compound	space group	theory	B$_0$ [GPa]	experiment
Hf2Co3IrIn2	Pn-3m	r2SCAN	162	-
LiTi2Fe2Rh4Ge3	P-3m1	PBEsol	211	-
MoMn<sub>3</sub>C (molybdenum manganese carbide)	No. 115	r2SCAN	107	-
Au$_2$Mn$_3$Th	#191	r2SCAN	104	-
CuLiO$_2$	#166	r²SCAN+U	135	-
Co$_4$Mn$_3$Pd	#38	r2SCAN	161	-
CuF$_4$Fe$_2$O$_2$	#136	r²SCAN+U+rVV10	157	-
Nb4Fe3CoSb4	P-43m	r2SCAN	176	-
O$_4$RuSb	#109	r2SCAN	229	-
Co$_2$Pd$_3$Zn$_4$	#129	r2SCAN	154	-
YSc5Fe10Be2	Imm2	r2SCAN	105	-
L12 GeMn$_3$	-	r2SCAN	84	GeMn3 (hexagonal, P63/mmc): bulk modulus 66 GPa (resonant ultrasound spectroscopy)
Ga$_3$In$_4$P$_3$Se$_6$	#22	r²SCAN+rVV10	50	-
O$_4$OsSb	#11	r2SCAN	123	-
F$_7$FeMo	#74	r²SCAN+U	28	-
Co$_2$FePd$_2$Pt	#38	r2SCAN	195	-
zincblende AsB	-	r2SCAN	141	bulk modulus 148 GPa (zinc blende)
AsFeGe$_4$	#156	r2SCAN	68	-
Ti2Al4C5	R-3m	r2SCAN	200	-
Ag$_2$MgO$_4$Zr	#10	r2SCAN	124	-
Cu4PtO5	Cccm	r²SCAN+U+rVV10	173	-
FeMnNO$_5$Zr$_2$	#157	r²SCAN+U	184	-
NaCuNi3O8	P63/mmc	r²SCAN+U	67	-
Ga$_2$Nb$_8$NiTe$_8$	#23	r²SCAN+rVV10	40	-
Cs$_3$I$_4$Tl	#166	r²SCAN+rVV10	13	-
MgNi$_3$S$_4$	#166	r2SCAN	102	-
Bi$_2$PoTe$_2$	#166	r²SCAN+D4	27	-
half-Heusler AsLiMn	-	r²SCAN+rVV10	56	-
Br$_8$Gd$_4$H$_3$K	#6	r2SCAN	17	-
O$_6$Ru$_2$Sr	#62	r2SCAN	147	-
Ba3B16O8	C2	r2SCAN	149	-
Be$_3$NiP$_2$	#224	r2SCAN	138	-